Q: What does PET-OMat-S (machine-learned potential) give for wurtzite AlN in P63mc (-1% uniaxial strain along [0001])?
A: The cell volume per atom is 10.6 Å³/atom.
When unstrained AlN (P63mc) is measured, the volume is 10.43 Å³/atom (diffraction).

Q: What does r2SCAN+D3(BJ) give for tetragonal MgO<sub>6</sub>Sn<sub>5</sub> in P4mm, tetragonal (biaxially strained by +1.6% in the (001) plane)?
A: The cell volume per atom is 17.6 Å³/atom.

Q: What does LDA give for rhombohedral ordered Ga<sub>0.25</sub>In<sub>0.75</sub>As in R3m, rhombohedral?
A: The cell volume per atom is 26.6 Å³/atom.

Task: estimate the PET-OMat-S (machine-learned potential) result for trigonal AlInNSb in P3m1, trigonal.
Answer: cell volume per atom 22.2 Å³/atom

Task: estimate the PET-OMat-S (machine-learned potential) result for triclinic CuLi<sub>2</sub>O<sub>8</sub>W<sub>2</sub> in P-1, triclinic (under uniaxial strain of -1.5% in the [100] direction).
Answer: cell volume per atom 11.2 Å³/atom
Measurements on unstrained CuLi2O8W2 (P-1) find a volume of 10.64 Å³/atom (diffraction).

Q: What does PET-OMAD-S (machine-learned potential) give for orthorhombic BaO<sub>3</sub>Pb (under uniaxial strain of -0.5% in the [100] direction)?
A: The cell volume per atom is 15.8 Å³/atom.
As measured, unstrained BaO3Pb (Imma) has a volume of 15.44 Å³/atom (diffraction).

Task: estimate the MS2 result for Cs2AlGaS4 in C2 (+2.4% biaxial strain in the (001) plane).
Answer: cell volume per atom 32.7 Å³/atom

Q: What does PBE give for NiRu in P4/mmm?
A: The cell volume per atom is 12.4 Å³/atom.

Q: What does PBE give for antifluorite Li<sub>2</sub>Se?
A: The cell volume per atom is 18.0 Å³/atom.
When it is measured, the volume is 18.05 Å³/atom (diffraction).

Task: estimate the rVV10 result for monoclinic GePtS<sub>2</sub>Se<sub>2</sub> in P2/m, monoclinic.
Answer: cell volume per atom 21.4 Å³/atom

Task: estimate the PBE result for Si4Ge3Sn in Pm (-1.5% biaxial strain in the (100) plane).
Answer: cell volume per atom 22.7 Å³/atom

Task: estimate the LDA result for cubic Mn<sub>4</sub>Ni<sub>3</sub>Pd in Im-3m, cubic.
Answer: cell volume per atom 11.7 Å³/atom

Q: What does PBE+D3(BJ) give for AuGaSSe in Cm (+0.5% biaxial strain in the (001) plane)?
A: The cell volume per atom is 21.4 Å³/atom.

Q: What does PBE give for Ca2BiTaO6 in P4/mmm?
A: The cell volume per atom is 15.2 Å³/atom.

Q: What does LDA give for tetragonal AlAs<sub>3</sub>Ga<sub>2</sub> in I-4m2, tetragonal?
A: The cell volume per atom is 22.5 Å³/atom.

Q: What does PBE give for tetragonal O<sub>6</sub>SnSr<sub>2</sub>Zr in I4/m, tetragonal?
A: The cell volume per atom is 14.2 Å³/atom.

Q: What does PBE+D3(BJ) give for orthorhombic AsGa<sub>3</sub>Sb<sub>2</sub> in Imm2, orthorhombic?
A: The cell volume per atom is 26.8 Å³/atom.

Q: What does MACE-MPA-0 (machine-learned potential) give for CoPtSi4 in P4/mmm?
A: The cell volume per atom is 14.6 Å³/atom.

Task: estimate the AM05 result for GeSi3O8 in C2.
Answer: cell volume per atom 13.6 Å³/atom

Q: What does PBEsol give for β-Fe<sub>2</sub>O<sub>5</sub>P in I4<sub>1</sub>/amd, tetragonal (biaxially strained by -1% in the (001) plane)?
A: The cell volume per atom is 11.0 Å³/atom.
Experimentally, unstrained Fe2O5P (I41/amd) has a volume of 11.08 Å³/atom (293 K, diffraction).

Q: What does r2SCAN give for rhombohedral B<sub>13</sub>C<sub>2</sub> (under 8 GPa)?
A: The cell volume per atom is 7.2 Å³/atom.

Q: What does PBE give for alpha-O<sub>8</sub>Pb<sub>3</sub>V<sub>2</sub>?
A: The cell volume per atom is 16.2 Å³/atom.
As measured, O8Pb3V2 (R-3m) has a volume of 16.27 Å³/atom (diffraction).

Task: estimate the PBE result for TlCl in Fm-3m.
Answer: cell volume per atom 34.8 Å³/atom
As measured, TlCl (Pm-3m) has a volume of 29.68 Å³/atom (diffraction).

Q: What does PET-OMAD-S (machine-learned potential) give for rhombohedral AgSeTeZr in R3m, rhombohedral (under 2 GPa)?
A: The cell volume per atom is 22.2 Å³/atom.

Q: What does r2SCAN+SOC give for tetragonal ordered PbHf<sub>0.5</sub>Ti<sub>0.5</sub>O<sub>3</sub> in I4mm, tetragonal (under 7.5 GPa)?
A: The cell volume per atom is 12.7 Å³/atom.

Q: What does MACE-MPA-0 (machine-learned potential) give for monoclinic ordered NiGe<sub>0.125</sub>Si<sub>0.875</sub> in Cm, monoclinic (biaxially strained by -1% in the (001) plane)?
A: The cell volume per atom is 12.2 Å³/atom.

Q: What does PBE give for monoclinic CO<sub>4</sub>Si in P2<sub>1</sub>, monoclinic (biaxially strained by +0.8% in the (010) plane)?
A: The cell volume per atom is 11.2 Å³/atom.

Task: estimate the GFN1-xTB (tight binding) result for wurtzite GaAs in P63mc (+1.2% biaxial strain in the (0001) plane).
Answer: cell volume per atom 24.5 Å³/atom
In the lab, unstrained GaAs (F-43m) shows a volume of 22.59 Å³/atom (diffraction).

Task: estimate the PBEsol result for HfZr4WN6 in Pm.
Answer: cell volume per atom 11.4 Å³/atom

Q: What does PBE give for trigonal ordered In<sub>0.5</sub>Ga<sub>0.5</sub>P in P3m1, trigonal?
A: The cell volume per atom is 23.8 Å³/atom.

Q: What does PET-OMat-S (machine-learned potential) give for chalcopyrite AgGaSe<sub>2</sub> (under uniaxial strain of -1.6% in the [100] direction)?
A: The cell volume per atom is 25.7 Å³/atom.
Measurements on unstrained AgGaSe2 (I-42d) find a volume of 24.26 Å³/atom (diffraction).

Task: estimate the PBE result for trigonal ordered Ga<sub>0.5</sub>Al<sub>0.5</sub>As in P3m1, trigonal.
Answer: cell volume per atom 23.7 Å³/atom